DFT results

| compound | space group | case | expt. | functional | result |
|---|---|---|---|---|---|
| trigonal Cs2LiIrBr6 | P-3m1, #164 | chlorine at the bromine position, 1 in 18 | - | HSE06 | unit-cell edge length a 7.649 Å; lattice parameter c 6.510 Å; mean dopant-site bond length (CN = 2) 2.436 Å; relative change in volume per atom -0.698 % |
| orthorhombic PtSi | - | - | a = 5.93 Å (oP8, on the paper's own axes) | r²SCAN | unit-cell edge length a 5.614 Å; cell length b 3.612 Å; lattice parameter c 5.948 Å |
| ScPd5Te | P4/mmm | P substituting for Te, 1 in 4 | - | r²SCAN | unit-cell edge length a 4.071 Å; lattice parameter c 7.149 Å; mean dopant-site bond length (CN = 8) 2.509 Å; relative change in volume per atom -2.898 % |
| tetragonal SrHfO3 | I4/mcm, #140 | silver at the strontium position, 1 in 6 | - | r²SCAN | unit-cell edge length a 5.725 Å; lattice parameter c 8.292 Å; mean dopant-site bond length (CN = 8) 2.732 Å; relative change in volume per atom -0.638 % |
| Hf2Zr2S5Te3 | - | As substituting for S (site 3 of 5) in a sheet, 1 in 15 | - | r²SCAN | unit-cell edge length a 3.731 Å; cell length b 13.18 Å; height difference Δz between the highest and lowest atoms 3.968 Å; mean dopant-site bond length (CN = 3) 2.620 Å; per-atom area change ΔA/A0 0.227 % |
| 1T-TiS2 | P-3m1 | Cd substituting for Ti, 1 in 9 | - | r2SCAN+D3(BJ) | unit-cell edge length a 3.441 Å; lattice parameter c 5.588 Å; mean dopant-site bond length (CN = 6) 2.608 Å; relative change in volume per atom 0.280 % |
| rhombohedral Fe2CoPd3Ni2 | R3m, #160 | - | - | GGA-PBEsol | unit-cell edge length a 2.617 Å; lattice parameter c 50.29 Å |
| rhombohedral Sr5Mg | R32, #155 | hafnium at the strontium position (next to 3 Mg and 9 Sr), 1 in 20 | - | r²SCAN | unit-cell edge length a 7.027 Å; lattice parameter c 20.05 Å; mean dopant-site bond length (CN = 12) 3.777 Å; relative change in volume per atom -4.162 % |
| triclinic BiNbO4 | P-1, #2 | - | a = 5.538, b = 7.618, c = 7.932 Å (single crystal, single-crystal X-ray diffraction, on the paper's own axes) | HSE06 | unit-cell edge length a 5.531 Å; cell length b 7.647 Å; lattice parameter c 8.004 Å |
| triclinic ordered Sn0.25Si0.75 | P1, #1 | - | - | r²SCAN | unit-cell edge length a 4.040 Å; cell length b 6.987 Å; lattice parameter c 7.020 Å |
| tetragonal ordered PdIn0.75Al0.25 | P4/mmm, #123 | - | - | r²SCAN | unit-cell edge length a 3.141 Å; lattice parameter c 13.49 Å |
| ZrTiGe4 | F222 | - | - | r²SCAN | unit-cell edge length a 5.150 Å; cell length b 8.820 Å; lattice parameter c 8.986 Å; crystallographic density Dx 6.990 g cm⁻³; average nearest-neighbor distance 2.684 Å; mean interatomic distance between zirconium and its 10 nearest neighbouring atoms 2.855 Å |